DFT results

- cubic perovskite PbHfO₃: PBE Poisson's ratio (Hill average) 0.277, longitudinal speed of sound in a polycrystal 5.271 km/s, transverse speed of sound in a polycrystal 2.927 km/s, elastic Debye temperature 399.5 K
- W₃Al (Pm3̄n): PBEsol Poisson's ratio (Hill average) 0.262, longitudinal speed of sound in a polycrystal 5.460 km/s, transverse speed of sound in a polycrystal 3.102 km/s, elastic Debye temperature 414.5 K
- PbZrO3 (Pm-3m), at 5 GPa: r2SCAN Poisson's ratio (Hill average) 0.295, longitudinal speed of sound in a polycrystal 6.175 km/s, transverse speed of sound in a polycrystal 3.328 km/s, elastic Debye temperature 458.9 K
- L12 Pt3Ag (Pm-3m): PBEsol Poisson's ratio (Hill average) 0.359, longitudinal speed of sound in a polycrystal 4.255 km/s, transverse speed of sound in a polycrystal 1.993 km/s, elastic Debye temperature 269.3 K
- CdSe (F4̄3m), cell parameters taken from CdS: PBEsol Poisson's ratio (Hill average) 0.457; vs lab value: unstrained CdSe (P63mc): Poisson's ratio = 0.37
- rock-salt InN: r2SCAN Poisson's ratio (Hill average) 0.255, longitudinal speed of sound in a polycrystal 6.309 km/s, transverse speed of sound in a polycrystal 3.620 km/s, elastic Debye temperature 514.1 K; vs lab value: InN (wurtzite, P63mc): Debye temperature = 660 K (calorimetric, calorimetry)
- face-centered cubic Mg: AM05 Poisson's ratio (Hill average) 0.303, longitudinal speed of sound in a polycrystal 5.836 km/s, transverse speed of sound in a polycrystal 3.104 km/s, elastic Debye temperature 365.1 K; vs lab value: Mg (P63/mmc): longitudinal speed of sound = 5.78 km/s (polycrystal, 293 K), transverse speed of sound = 3.05 km/s (polycrystal, 295 K), Debye temperature = 406 K (calorimetric, low-temperature limit, low-temperature calorimetry); Mg (hcp, P63/mmc): Poisson's ratio = 0.29 (polycrystal)
- ordered GaAs₀.₇₅P₀.₂₅ (P4̄3m): PBEsol Poisson's ratio (Hill average) 0.242, Vickers hardness (empirical estimate) 6.867 GPa, longitudinal speed of sound in a polycrystal 5.148 km/s, transverse speed of sound in a polycrystal 3.004 km/s, elastic Debye temperature 353.9 K